Simulation summary

Task: estimate the DFT-r2SCAN result for rhombohedral VMo3C4 in R3m.
Answer: atomic volume 10.0 A^3/atom

Task: estimate the DFT-HSE06 result for tetragonal Li2HgSiTe4 in I-42m.
Answer: atomic volume 30.4 A^3/atom

Task: estimate the DFT-r2SCAN result for tetragonal LuSiS in P4/nmm.
Answer: atomic volume 18.9 A^3/atom

Q: What does DFT-r2SCAN give for cubic KMgBO3 in P2_13?
A: The atomic volume is 13.2 A^3/atom.
As measured, it has a volume of 13.30 Å³/atom (295 K, diffraction).

Q: What does DFT-HSE06 give for Ba2HfSnO6 in P4/mmm?
A: The atomic volume is 14.3 A^3/atom.

Q: What does DFT-PBEsol give for Ti2GeN in P63/mmc?
A: The atomic volume is 12.5 A^3/atom.

Q: What does DFT-r2SCAN give for tetragonal BaAuTl2Bi in I4mm?
A: The atomic volume is 31.8 A^3/atom.

Task: estimate the DFT-r2SCAN result for orthorhombic ErSi in Cmcm.
Answer: atomic volume 20.8 A^3/atom
Experimentally, it has a volume of 20.52 Å³/atom (diffraction).